Computed values

hexagonal trisodium bismuthide (space group #194) | r2SCAN (remark: without LO-TO splitting) | top optical phonon 194 cm-1
cubic Au₄OS (space group #215) | PBEsol (remark: without LO-TO splitting) | top optical phonon 542 cm-1
hexagonal ordered AlSe₀.₅S₀.₅ (space group #187) | PET-OMAD-S+D3(BJ) (machine-learned potential) (remark: without LO-TO splitting) | top optical phonon 469 cm-1
trigonal ordered Sn₀.₂₅Ge₀.₇₅ (space group #164), under biaxial strain of -0.8% in the (0001) plane | LDA (remark: without LO-TO splitting) | top optical phonon 281 cm-1
orthorhombic CaCoSO (space group #63) | MACE-MPA-0 (machine-learned potential) (remark: without LO-TO splitting) | top optical phonon 337 cm-1
bismuth(III) chloride (BiCl₃), freestanding sheet, in the YCl₃ lattice | PBE (remark: without LO-TO splitting) | top optical phonon 248 cm-1
cubic strontium titanium oxide, (001) in-plane biaxial strain of +4.5%, no out-of-plane cell relaxation | rigid-ion Morse (force field) (remark: without LO-TO splitting) | top optical phonon 629 cm-1; vs observed: unstrained SrTiO3 (cubic perovskite, Pm-3m): highest zone-centre phonon 546 cm⁻¹ (earlier experimental reports)
half-Heusler TaFeSb, ε_[110] = -1.5%, uniaxial | PBE (remark: without LO-TO splitting) | top optical phonon 275 cm-1
tetragonal ordered Hf₀.₅Ti₀.₅O₂ (space group #119), under biaxial strain of +1% in the (001) plane | PBEsol (remark: without LO-TO splitting) | top optical phonon 660 cm-1
orthorhombic YLaAl₂Si₂ (space group #44) | PET-OMat-S (machine-learned potential) (remark: without LO-TO splitting) | top optical phonon 443 cm-1
K2HgO2 (space group I4/mmm) | PBEsol (remark: without LO-TO splitting) | top optical phonon 616 cm-1
tetragonal Be₁₂Pt (space group #139), ε_[001] = +2.25%, uniaxial | CHGNet 0.3.0 (machine-learned potential) (remark: without LO-TO splitting) | top optical phonon 635 cm-1